DFT results

## rock-salt NaCl [Fm-3m], at 6 GPa
r2SCAN meta-GGA results
volume: 18.8 Å^3/atom
observed: NaCl (Fm-3m) at ambient pressure: volume = 22.43 Å³/atom (298 K, diffraction)